Crystal & Symmetry & Case & Functional & Remark & Result & measured \\
\hline
FeBr3 & R-3 & at 0.5 GPa & HISS & - & calculated E_g^dir 3.166 eV; highest spin magnetic moment among all atomic sites 4.145 μB & FeBr3 (R-3) at ambient pressure: ordered moment = 4.9 μB (single crystal, for Fe, 4.8 K, single-crystal neutron diffraction) \\
Mg2SnSiN4 & I-4 & -4.5% biaxial strain in the (001) plane, other dimensions held & r²SCAN & - & strain energy per atom 58.20 meV atom⁻¹; average in-plane stress (tensile positive) -18.71 GPa & - \\
In2Te3 & Imm2, orthorhombic & - & HSE06+D3(BJ) & doubtful: it includes the strain energy of another functional's geometry & relative energy vs. the F-43m polymorph -51.25 meV atom⁻¹ & - \\
Ag5BiO5 & C2/m, monoclinic & - & mBEEF & - & calculated E_gap 0.00 eV & - \\